As measured, Pb2NbO2(SeO3)2Cl (monoclinic) has a band gap of 3.67 eV. Within r2SCANh, Pb$_2$NbO$_2$(SeO$_3$)$_2$Cl (P2$_1$, #4) (using the r²SCAN-relaxed structure) is found to have a computed band-gap energy of 3.48 eV.
Experiment gives Na3Sb (P63/mmc) a volume of 29.48 Å³/atom (diffraction). hexagonal Na3Sb (P63/mmc) was studied in r2SCANh, where its average volume per atom equals 29.1 Å3/atom.
MgCu2-type CePt$_2$ was studied in r2SCANh, where its average volume per atom equals 19.5 Å3/atom.
Within r2SCAN+D4, zircon-type scandium phosphate is found to have a formation energy of -3.22 eV/atom.
As measured, V3Ga (Pm-3n) has a = 4.82 Å (A15). A15 vanadium-gallium (Pm$\bar{3}$n, #223) was studied in B3LYP, where its lattice parameter a equals 4.921 Å.
Ba$_4$Ru$_3$O$_{10}$ (Cmce, #64) was studied in r2SCAN+D4 (remark: in its own antiferromagnetic order), where its net magnetic moment μ equals 0.00 μB/atom.
When LiGaS2 (Pna21) is measured, the band gap is 4.15 eV. β-NaFeO2-type lithium thiogallate was studied in DFT-r2SCAN, where its computed band-gap energy equals 3.65 eV.
In experiments on MnB4 (P21/c), a = 5.896, b = 5.367, c = 5.503 Å (monoclinic, P2_1/c setting, powder XRD, on the paper's own axes). manganese tetraboride (MnB$_4$) (P2$_1$/c, #14) was studied in vdW-DF2, where its lattice parameter a equals 5.553 Å, its b-axis lattice constant equals 5.371 Å, its c-axis lattice parameter equals 5.579 Å and its angle between the a and c axes equals 115.35 degrees.
In the lab, BaTiSi3O9 (P-6c2) shows a = 6.643, c = 9.757 Å (benitoite). BaTiSi$_3$O$_9$ (P$\bar{6}$c2, #188) was studied in revTPSS, where its lattice parameter a equals 6.673 Å and its c-axis lattice parameter equals 9.856 Å.
As measured, BiSbO4 (C2/c) has a highest zone-centre phonon of 783 cm⁻¹ (powder, Raman). Within vdW-DF-cx, kyawthuite (bismuth antimonate) (C2/c, #15) (remark: without LO-TO splitting) is found to have a highest phonon wavenumber at q = 0 (without LO–TO splitting) of 723 1/cm.
RbBi2 (Fd-3m) was studied in BLYP, where its formation energy equals -0.27 eV/atom.
In experiments on Ge (Fd-3m), the zone-centre TO phonon is 298 cm⁻¹ (diamond, 300 K, Raman phonon) and the zone-centre LO phonon is 37.3 meV, or 300.8 cm⁻¹. Within r2SCAN+rVV10, germanium (Ge) is found to have a zone-centre transverse optical phonon frequency of 299 1/cm and a longitudinal optical phonon frequency at the Γ point of 299 1/cm.